| compound | space group | system | functional | remark | mean atomic volume [Å³ per atom] | experiment |
|---|---|---|---|---|---|---|
| CuNbS3 | C2/m | - | MACE-MPA-0 (machine-learned potential) | - | 20.5 | - |
| Ge2Pd2Y | I4/mmm | - | r²SCAN-L | - | 18.4 | - |
| cobalt(III) oxide | Ia-3 | - | OFR2 | - | 8.6 | - |
| ordered NiCd0.5Zn0.5Se2 | I-42m | - | PET-OMat-S (machine-learned potential) | - | 22.5 | - |
| magnesium hexafluorotitanate | P-31c | - | HSE06 | - | 12.6 | - |
| Mg4La2NdCu4 | Immm | - | MACE-MPA-0 (machine-learned potential) | doubtful: it relaxed to a cell whose proportions differ from the given one's by over 8% | 22.6 | - |
| Ca2Pt3Rh | R-3m | - | r2SCAN | - | 18.3 | - |
| Pb2InNbO6 | Fm-3m | - | PBEsol | - | 13.7 | - |
| Li2PdY3 | P4/mmm | - | r2SCAN | - | 24.2 | - |
| AlAsB3N3 | Pmm2 | - | PET-OMat-S (machine-learned potential) | - | 10.3 | - |
| AsCu3SSe3 | Cm | - | PBEsol | - | 20.2 | - |
| CaCrO2 | P4/mmm | - | PBEsol | not the ground state | 11.7 | - |
| InOTi3 | Cmcm | - | PET-MAD-S 1.6 (machine-learned potential) | - | 14.9 | - |
| In2Ga2SeTe3 | R3m | -2.4% biaxial strain in the (0001) plane | r2SCAN | - | 26.1 | - |
| Mn2Sn2Y | I4/mmm | - | MACE-MPA-0 (machine-learned potential) | not the ground state | 21.4 | - |
| LuOs2Ge2 | I4/mmm | - | PBEsol | - | 17.2 | - |
| dicobalt carbide | Pbcn | - | LDA | - | 8.6 | Co2C (Pnnm): volume 9.38 Å³/atom (diffraction) |
| monoclinic benzene (C6H6) | - | external pressure of 2 GPa | HSE06+D3 | - | 8.3 | C6H6 (P21/c) at ambient pressure: volume 8.58 Å³/atom (296 K, diffraction) |
| FeGa4Ge2Sc2 | I4/mmm | - | HISS | - | 16.8 | - |
| DyKTe2 | R-3m | - | PBEsol | - | 34.4 | - |
| Ag2MgSc | P4/mmm | - | PET-OMat-S (machine-learned potential) | - | 19.6 | - |
| Hf3CoNi2Si3 | P3m1 | +4.5% uniaxial strain along [0001] | r2SCAN | - | 16.4 | - |
| AlAsGa2N2 | C222_1 | - | PBEsol | - | 14.2 | - |
| AlMo | R-3m | - | r²SCAN+SOC | - | 15.5 | - |
| Sn2Te | Cmcm | - | rVV10 | - | 38.0 | - |
| copper zinc silicon sulfide | Pmn2_1 | ε_[001] = +0.75%, uniaxial | r2SCAN | - | 18.0 | unstrained Cu2ZnSiS4 (Pmn21): volume 18.26 Å³/atom (296 K, diffraction) |
| Au3VTe4 | P-42m | - | r2SCAN | - | 27.6 | - |
| F14In2SbSc3 | Imm2 | - | PET-MAD-S 1.6 (machine-learned potential) | - | 15.1 | - |
| SrLaAgSe3 | C2/m | +0.75% biaxial strain in the (010) plane | HSE06 | - | 28.5 | - |
| La3Sb5Sc | P6_3/mcm | - | PBEsol | - | 27.4 | - |
| Zr2Se3Te | C2/m | +0.5% uniaxial strain along [010] | r²SCAN+D3(BJ) | - | 27.2 | - |
| LaScAl2O6 | Imm2 | +0.8% biaxial strain in the (001) plane | MACE-MPA-0 (machine-learned potential) | - | 10.7 | - |